ScNi₄Cu (F-43m, no. 216)
functional: DFT (r2SCAN)
shear modulus: 81.7 GPa
Young's modulus of elasticity: 209 GPa
lateral contraction ratio ν: 0.28
volumetric mass density: 7.74 g/cc
B: 158 GPa
A^U: 0.10

AlPS4 (P21/c)
functional: r2SCAN+rVV10
shear modulus: 9.0 GPa
Young's modulus of elasticity: 22.8 GPa
lateral contraction ratio ν: 0.27
volumetric mass density: 2.23 g/cc
B: 15.7 GPa
A^U: 5.6

Ba₂YMn₃O₇ (Pmmm, no. 47)
functional: r2SCAN+U
shear modulus: 69.7 GPa
Young's modulus of elasticity: 176 GPa
lateral contraction ratio ν: 0.26
volumetric mass density: 5.88 g/cc
B: 120 GPa
A^U: 0.37

Lu6UO12 (R-3)
functional: DFT (r2SCAN)
shear modulus: 63.0 GPa
Young's modulus of elasticity: 166 GPa
lateral contraction ratio ν: 0.32
volumetric mass density: 9.69 g/cc
B: 155 GPa
A^U: 0.83

LaPdAuGa₂ (P4/nmm, no. 129)
functional: DFT (r2SCAN)
shear modulus: 25.2 GPa
Young's modulus of elasticity: 69.9 GPa
lateral contraction ratio ν: 0.39
volumetric mass density: 9.55 g/cc
B: 104 GPa
A^U: 1.4

Y₃S₂ (R-3m, no. 166)
functional: DFT (r2SCAN)
shear modulus: 45.5 GPa
Young's modulus of elasticity: 114 GPa
lateral contraction ratio ν: 0.25
volumetric mass density: 4.55 g/cc
B: 76.6 GPa
A^U: 0.75

CuMnOSe (P4/nmm, no. 129)
functional: DFT (r2SCAN)
shear modulus: 18.2 GPa
Young's modulus of elasticity: 48.6 GPa
lateral contraction ratio ν: 0.34
volumetric mass density: 5.14 g/cc
B: 28.1 GPa
A^U: 36

Ti2Se (Pnnm)
functional: DFT (r2SCAN)
shear modulus: 76.2 GPa
Young's modulus of elasticity: 192 GPa
lateral contraction ratio ν: 0.26
volumetric mass density: 5.96 g/cc
B: 133 GPa
A^U: 0.19

Hf₂CuAg₃ (P4mm, no. 99)
functional: DFT (r2SCAN)
shear modulus: 33.5 GPa
Young's modulus of elasticity: 92.8 GPa
lateral contraction ratio ν: 0.38
volumetric mass density: 11.7 g/cc
B: 134 GPa
A^U: 15

Na₃SbTe₃ (P2₁3, no. 198)
functional: r2SCAN+rVV10
shear modulus: 9.7 GPa
Young's modulus of elasticity: 24.8 GPa
lateral contraction ratio ν: 0.28
volumetric mass density: 4.40 g/cc
B: 18.5 GPa
A^U: 0.00

Sc₂Ni₂Al (Immm, no. 71)
functional: DFT (r2SCAN)
shear modulus: 44.1 GPa
Young's modulus of elasticity: 118 GPa
lateral contraction ratio ν: 0.33
volumetric mass density: 4.87 g/cc
B: 116 GPa
A^U: 1.6

ZnGaAlTe₂Se₂ (P1, no. 1)
functional: r2SCAN+rVV10
shear modulus: 24.6 GPa
Young's modulus of elasticity: 61.7 GPa
lateral contraction ratio ν: 0.25
volumetric mass density: 5.05 g/cc
B: 40.8 GPa
A^U: 1.0

Sr8NiMn2N8 (C2/m)
functional: DFT (r2SCAN)
shear modulus: 34.9 GPa
Young's modulus of elasticity: 88.9 GPa
lateral contraction ratio ν: 0.27
volumetric mass density: 4.57 g/cc
B: 63.2 GPa
A^U: 0.48

BaNi₃ (R-3m, no. 166)
functional: DFT (r2SCAN)
shear modulus: 32.3 GPa
Young's modulus of elasticity: 85.2 GPa
lateral contraction ratio ν: 0.32
volumetric mass density: 6.77 g/cc
B: 76.0 GPa
A^U: 6.6

NiCo₄S₈ (F-43m, no. 216)
functional: DFT (r2SCAN)
shear modulus: 42.5 GPa
Young's modulus of elasticity: 107 GPa
lateral contraction ratio ν: 0.26
volumetric mass density: 4.53 g/cc
B: 74.6 GPa
A^U: 0.01

Ca₃WN₄ (Pmn2₁, no. 31)
functional: DFT (r2SCAN)
shear modulus: 30.3 GPa
Young's modulus of elasticity: 81.5 GPa
lateral contraction ratio ν: 0.34
volumetric mass density: 4.54 g/cc
B: 77.3 GPa
A^U: 2.5

TaMn₂B₄ (Immm, no. 71)
functional: DFT (r2SCAN)
shear modulus: 217 GPa
Young's modulus of elasticity: 510 GPa
lateral contraction ratio ν: 0.18
volumetric mass density: 8.99 g/cc
B: 261 GPa
A^U: 0.08

Mn₄Nb₂O₉ (P-3c1, no. 165)
functional: r2SCAN+U
shear modulus: 53.6 GPa
Young's modulus of elasticity: 144 GPa
lateral contraction ratio ν: 0.34
volumetric mass density: 5.20 g/cc
B: 154 GPa
A^U: 0.40
expt.: density = 5.19 g/cm³ (298 K, X-ray density), bulk modulus = 145.9 GPa (powder, high-pressure synchrotron XRD)

BaZnAlF₇ (P2₁/c, no. 14)
functional: DFT (r2SCAN)
shear modulus: 29.6 GPa
Young's modulus of elasticity: 78.1 GPa
lateral contraction ratio ν: 0.32
volumetric mass density: 4.76 g/cc
B: 68.9 GPa
A^U: 1.0

CaZnAs (C2/m, no. 12)
functional: DFT (r2SCAN)
shear modulus: 28.9 GPa
Young's modulus of elasticity: 73.9 GPa
lateral contraction ratio ν: 0.28
volumetric mass density: 4.41 g/cc
B: 55.3 GPa
A^U: 1.1

Hf6Sn2Ge (P-62m)
functional: DFT (r2SCAN)
shear modulus: 71.2 GPa
Young's modulus of elasticity: 181 GPa
lateral contraction ratio ν: 0.27
volumetric mass density: 12.1 g/cc
B: 128 GPa
A^U: 0.20

SrGeOSe2 (P212121)
functional: DFT (r2SCAN)
shear modulus: 18.3 GPa
Young's modulus of elasticity: 44.1 GPa
lateral contraction ratio ν: 0.21
volumetric mass density: 4.45 g/cc
B: 24.3 GPa
A^U: 0.39
expt.: density = 4.6 g/cm³ (orthorhombic, X-ray diffraction)

MoIr₅Al₄ (P4/mmm, no. 123)
functional: DFT (r2SCAN)
shear modulus: 153 GPa
Young's modulus of elasticity: 387 GPa
lateral contraction ratio ν: 0.26
volumetric mass density: 14.2 g/cc
B: 268 GPa
A^U: 0.14

TiCoGe (P-62m, no. 189)
functional: DFT (r2SCAN)
shear modulus: 85.8 GPa
Young's modulus of elasticity: 220 GPa
lateral contraction ratio ν: 0.28
volumetric mass density: 7.27 g/cc
B: 168 GPa
A^U: 0.42

BaMn₃Ge₂ (P6₃/mmc, no. 194)
functional: DFT (r2SCAN)
shear modulus: 32.0 GPa
Young's modulus of elasticity: 81.1 GPa
lateral contraction ratio ν: 0.27
volumetric mass density: 5.77 g/cc
B: 57.2 GPa
A^U: 0.25

La₂Mg₄RuIr (Amm2, no. 38)
functional: DFT (r2SCAN)
shear modulus: 21.5 GPa
Young's modulus of elasticity: 57.2 GPa
lateral contraction ratio ν: 0.33
volumetric mass density: 6.00 g/cc
B: 55.7 GPa
A^U: 2.2

Sc2NiAl4Si2 (I4/mmm)
functional: DFT (r2SCAN)
shear modulus: 68.8 GPa
Young's modulus of elasticity: 171 GPa
lateral contraction ratio ν: 0.24
volumetric mass density: 3.51 g/cc
B: 109 GPa
A^U: 0.05

Ni2Cu2Ga (C2/m)
functional: DFT (r2SCAN)
shear modulus: 53.9 GPa
Young's modulus of elasticity: 147 GPa
lateral contraction ratio ν: 0.36
volumetric mass density: 9.15 g/cc
B: 181 GPa
A^U: 3.3

TaFeGe (P-62m, no. 189)
functional: DFT (r2SCAN)
shear modulus: 93.2 GPa
Young's modulus of elasticity: 240 GPa
lateral contraction ratio ν: 0.29
volumetric mass density: 11.9 g/cc
B: 190 GPa
A^U: 0.75

Ba2YO3Br (P4/nmm)
functional: DFT (r2SCAN)
shear modulus: 33.5 GPa
Young's modulus of elasticity: 84.4 GPa
lateral contraction ratio ν: 0.26
volumetric mass density: 5.46 g/cc
B: 56.4 GPa
A^U: 0.48

Sc3Ni11Si4 (P63/mmc)
functional: DFT (r2SCAN)
shear modulus: 77.3 GPa
Young's modulus of elasticity: 203 GPa
lateral contraction ratio ν: 0.31
volumetric mass density: 6.68 g/cc
B: 177 GPa
A^U: 0.05

Ta₅Al₃C (P6₃/mcm, no. 193)
functional: DFT (r2SCAN)
shear modulus: 132 GPa
Young's modulus of elasticity: 323 GPa
lateral contraction ratio ν: 0.23
volumetric mass density: 11.9 g/cc
B: 198 GPa
A^U: 0.01